Simulation summary

BEEF-vdW gives the gallium aluminum phosphide Ga3AlP4 (P-4m2, No. 115) (under biaxial strain of +1.5% in the (001) plane) a cell volume per atom of 21.3 Å^3/atom.
PET-OMat-S (machine-learned potential) gives Ca2RhCuGa intermetallic (Imm2, No. 44) (at 1 gigapascals) a cell volume per atom of 20.6 Å^3/atom.
HSE06+D3 predicts that YTeBr (Pmmn) (+1% biaxial strain in the (001) plane) has a cell volume per atom of 35.9 Å^3/atom.
LDA predicts that MnPd2Pb (Fm-3m) has a cell volume per atom of 16.3 Å^3/atom.
optPBE-vdW predicts that Hf5Zr3S4 (Cm) has a cell volume per atom of 20.0 Å^3/atom.
r²SCAN gives the potassium sodium phosphide KNa2P (Pmmn, No. 59) (under biaxial strain of +0.75% in the (001) plane) a cell volume per atom of 28.1 Å^3/atom.
rVV10 predicts that CaGe3S4 (Pm, No. 6) (under biaxial strain of -1.2% in the (010) plane) has a cell volume per atom of 22.1 Å^3/atom.
PBEsol predicts that ScZrPd4Ga2 intermetallic (P-6m2, No. 187) has a cell volume per atom of 16.7 Å^3/atom.
Experiment gives GaNbO4 (C2) a volume of 12.59 Å³/atom (diffraction). MACE-MPA-0 (machine-learned potential) predicts that the gallium niobium oxide GaNbO4 (C2/m, No. 12) has a cell volume per atom of 13.0 Å^3/atom.
HSE06 gives the beryllium mercury telluride Be3HgTe4 (P-43m, No. 215) a cell volume per atom of 25.3 Å^3/atom.
HSE06 gives the magnesium rhodium germanide Mg3Rh3Ge (R-3m, No. 166) a cell volume per atom of 15.9 Å^3/atom.
r²SCAN+D3(BJ) gives Sn3PtS4Se4 (P3m1, No. 156) a cell volume per atom of 23.3 Å^3/atom.
Experiment gives KLaO2 (R-3m) a volume of 18.49 Å³/atom (diffraction). PET-MAD-S 1.6 (machine-learned potential) predicts that KLaO2 (R-3m) has a cell volume per atom of 18.5 Å^3/atom.
r²SCAN+SOC gives the tantalum germanide Ta2Ge (I4/mmm, No. 139) a cell volume per atom of 17.0 Å^3/atom.
PET-OMat-S (machine-learned potential) predicts that L21 Zr2TiAl has a cell volume per atom of 19.9 Å^3/atom.
r²SCAN predicts that RuRh3 intermetallic (Pm-3m, No. 221) has a cell volume per atom of 13.7 Å^3/atom.
MACE-MPA-0 (machine-learned potential) predicts that CaYPd4Zn2 intermetallic (P-6m2, No. 187) has a cell volume per atom of 19.4 Å^3/atom.
PBEsol predicts that SnSi5C6 (P3m1, No. 156) (under biaxial strain of -2.4% in the (0001) plane) has a cell volume per atom of 10.8 Å^3/atom.
HSE06 predicts that Ti3TaIn2 intermetallic (P4/mmm, No. 123) (at 10 gigapascals) has a cell volume per atom of 17.2 Å^3/atom.
Experimentally, unstrained Zr3N4 (I-43d) has a volume of 10.94 Å³/atom (diffraction). r²SCAN+SOC gives c-Zr3N4 (I-43d) (+2% biaxial strain in the (001) plane) a cell volume per atom of 11.4 Å^3/atom.
PET-OMat-S+D3(BJ) (machine-learned potential) predicts that Mg5ZnTe3Se3 (R3, No. 146) has a cell volume per atom of 28.6 Å^3/atom.
In experiments on GeO2 (P42/mnm), the volume is 9.21 Å³/atom (diffraction). r²SCAN+rVV10 gives alpha-cristobalite GeO2 (P41212, No. 92) a cell volume per atom of 14.0 Å^3/atom.
PBEsol gives the calcium niobium oxide CaNbO3 (I4/mcm, No. 140) a cell volume per atom of 12.2 Å^3/atom.
r²SCAN predicts that MnPtBr6 (R-3) has a cell volume per atom of 26.5 Å^3/atom.